DFT results

Ni (Fm-3m), neutral Ni interstitial, 27-atom cell by DFT-PBEsol → density of states within about 0.4 eV of the Fermi level 1.461 states/eV per atom, spin polarisation near the Fermi level -60.83 %, net spin moment of the cell 16.52 μB, largest spin moment on one atom 0.728 μB
B4N3As (No. 25), Ge_{B} (next to 4 N), 6.25% Ge by DFT-r2SCAN (remark: doubtful) → density of states within about 0.4 eV of the Fermi level 0.068 states/eV per atom
quartz-type GeO2 by DFT-r2SCAN → shear modulus (Hill average) 27.24 GPa, Young's modulus (Hill average) 67.03 GPa, elastic constant C11 62.35 GPa, elastic constant C12 23.80 GPa, elastic constant C13 25.27 GPa, elastic constant C33 111.4 GPa [experiment: C11 68.1 GPa (single crystal, Brillouin scattering), C12 25.1 GPa (single crystal, Brillouin scattering), C13 32 GPa (single crystal, Brillouin scattering), C33 118 GPa (single crystal, Brillouin scattering); GeO2 (amorphous, glass): Young's modulus 43.3 GPa; GeO2 (amorphous, vitreous): shear modulus 18.1 GPa (298 K)]
TaNb4N5 (No. 187), neutral Ta_{Nb} (site 1 of 2), 40-atom cell by DFT-PBEsol → mean outward shift of the defect site's first shell of neighbours -0.009 Å, largest shift of a host atom 0.010 Å
Ge5Si4C3 (No. 8) by MACE-MPA-0 (machine-learned potential) → energy of formation 0.30 eV per atom
PtPd5Si3 (No. 38), neutral Pd_{Si} (next to 8 Pd and 1 Pt), 36-atom cell, from the pure elements by DFT-r2SCAN → defect formation energy 2.49 eV
BaCdSbF (No. 129), (100) face, 9.3 Å film by r2SCAN+D3(BJ) → ionization potential 3.33 eV
Ba3Sr (No. 225), (110) face, 10.3 Å film by PBE+D3(BJ) (remark: doubtful: it includes the strain energy of another functional's geometry) → surface energy 0.41 J/m²
zinc-blende AlAs (F-43m), neutral Al vacancy, 32-atom cell, Al-rich by DFT-PBE → defect formation energy 4.08 eV
Nb2O5 (Pmmn), (010) surface, 6.4 Å film by DFT-PBEsol → electron affinity 3.97 eV [experiment: Nb2O5 (phase not stated): electron affinity 4.25 eV]
Cd4HgS5 (Cm), Cl substituting for S (site 3 of 5), 1 in 15 by DFT-HSE06 → calculated widest gap near the Fermi level 1.172 eV, calculated gap between filled and empty levels 0.000 eV
Ca2Cl3Br (No. 187), (11-20) face, 4.7 Å film by DFT-r2SCAN → ionization potential 7.02 eV
SnPt2S6 (P-3m1), neutral S-on-Sn antisite, 36-atom cell, from the pure elements by SevenNet-0+D3(BJ) (machine-learned potential) → defect formation energy 2.80 eV
InGa4P3As2 (No. 160), (11-20) face, 8.0 Å film by rev-vdW-DF2 → ionization potential 5.18 eV
body-centered tetragonal In, (001) face, 6.9 Å film by DFT-PBE → distance between the film's outermost nuclei 4.514 Å
Mg3CdO4 (No. 221) by DFT-PBE → elastic Debye temperature 627.9 K
Cu2InAlO4 (No. 164) by r2SCAN+D3(BJ)-ATM (remark: doubtful: it includes the strain energy of another functional's geometry) → energy of formation -1.71 eV per atom
AgF2 (No. 14) by r2SCAN+D3(BJ) → density of states within about 0.2 eV of the Fermi level 0.492 states/eV per atom
rhombohedral Sb (R-3m), (0001) surface, 18.4 Å film by WC → calculated band gap 0.00 eV [experiment: bulk Sb (amorphous): band gap 0.1 eV]
ZnSn2O3 (No. 8) by DFT-PBE → hole mass (harmonic mean over directions) 1.112 m_e
Ru2CoNi3Al6 (No. 65), (010) face, 18.7 Å film by r2SCAN+rVV10 → density of states within about 0.2 eV of the Fermi level 0.385 states/eV per atom
SnGeTe2 (No. 6), neutral Te_{Ge} (site 1 of 2), 24-atom cell, from the pure elements by PET-OMat-S (machine-learned potential) → defect formation energy 0.76 eV
NaNb2O5 (Cmmm) by SevenNet-l3i5 (machine-learned potential) → volume 12.8 Å³ per atom
WMo (No. 65), (100) face, 4.7 Å film by DFT (LDA) (remark: doubtful: it includes the strain energy of another functional's geometry) → surface energy 4.42 J/m²